Simulation summary

crystal	symmetry	case	theory	result	experiment
NbS3-I	P-1	-	HSE06+D3	a-axis length 4.949 Å; unit cell dimension b 6.688 Å; cell parameter along the c axis 9.268 Å; crystallographic density D_x 4.124 g/cm3; nearest-neighbor distance averaged over all atoms 2.229 Å; average spacing between neighboring layers 9.202 Å	a = 4.963, b = 6.73, c = 9.144 Å (single crystal, single-crystal X-ray diffraction, on the paper's own axes), density 4.143 g/cm³ (distorted ZrSe3 type)
KP	P212121	Si substituting for P (6-fold site), 1 in 16	HSE06	a-axis length 6.041 Å; unit cell dimension b 6.596 Å; cell parameter along the c axis 11.42 Å; avg. dopant–NN distance (2 neighbors) 2.303 Å; volume change per atom 0.769 %	-